Computed values

| Compound | Symmetry | Case | Functional | Average volume per atom [A^3/atom] | experiment |
|---|---|---|---|---|---|
| Pb4Sn4SeTe7 | R3m | at 6 gigapascals | PBEsol | 29 | - |
| Sr6Pt2Au | P-31m | - | PET-OMat-S (machine-learned potential) | 40 | - |
| Al2Hf2O7 | C2/m | - | PBEsol | 12 | - |
| ZnY2GeN4 | I-42m | - | r²SCAN | 15 | - |
| MgCu2SnTe4 | I-42m | - | r²SCANh | 30 | - |
| CaRhO6Br | P312 | - | r²SCAN | 12 | - |
| Y2TeO6 | I-42m | - | revTPSS | 14 | Y2TeO6 (P212121): volume = 13.08 Å³/atom (293 K, diffraction) |
| GeAs4STe6 | P-3m1 | under biaxial strain of +1% in the (0001) plane | r²SCAN+rVV10 | 27 | - |
| Ni2Ge | P4/nmm | - | PBEsol | 12 | - |
| EuHg | Pm-3m | relaxed from Pnma | PET-OMat-S (machine-learned potential) | 30 | volume = 29.21 Å³/atom (diffraction) |
| SrAu4Sn | F-43m | - | PET-OMat-S (machine-learned potential) | 22 | - |
| Bi4GeSe3 | P2/c | - | r²SCAN | 28 | - |